Computed values

GW (G0W0 from r2SCAN) gives Sr5Nb4O15 [P-3c1, #165] a calculated band gap of 4.8 eV. Measurements on Sr5Nb4O15 (P-3c1) find an optical gap of 4.04 eV (at an unstated temperature, from the onset of diffuse reflectance, on a powder). r2SCAN+rVV10 predicts that C7H12O10PbS [P-1] has an elastic constant (C11) of 36.7 GPa, an elastic constant (C12) of 23.8 GPa, an elastic constant (C13) of 23.7 GPa, an elastic constant (C22) of 50.1 GPa, an elastic constant (C23) of 20.6 GPa and an elastic constant (C33) of 80.8 GPa. r2SCAN shifted to the HSE06 gap predicts that BaB2O4 (BBO) [Imma, #74] has a refractive index at 589 nm (along a) of 1.72, a refractive index at 589 nm (along b) of 1.73 and a refractive index at 589 nm (along c) of 1.74. As measured, BaB2O4 (R3c) has a refractive index of 1.5784 (single crystal, at 351 nm, along c). As measured, BaB2O4 (β, R3c) has a refractive index of 1.655 (single crystal, at 1064 nm, in the basal plane, 298 K). r2SCAN+U predicts that Na5CeO4 [C2/m, #12] has a states at the Fermi level of 0.079 per eV per atom. r²SCAN gives La2Rh3GaSi4 [P-4m2, #115] a volume of 18 Å³ per atom. r²SCAN gives LiPd [P-6m2] a volume of 14 Å³ per atom. As measured, LiPd (P-6m2) has a volume of 13.85 Å³/atom (diffraction). r²SCAN gives CaPd6Ag5 [Immm, #71] a permittivity at 633 nm (ε1) of -2.5 and a permittivity at 633 nm (ε2) of 15. r²SCAN predicts that TaPd5Ag2 [I4/mmm, #139] has an interband ε2 (0.5 eV) of 37, an interband ε2 (0.75 eV) of 21, an interband ε2 (1 eV) of 25, an interband ε2 (1.25 eV) of 37, an interband ε2 (1.5 eV) of 29 and an interband ε2 (2 eV) of 37.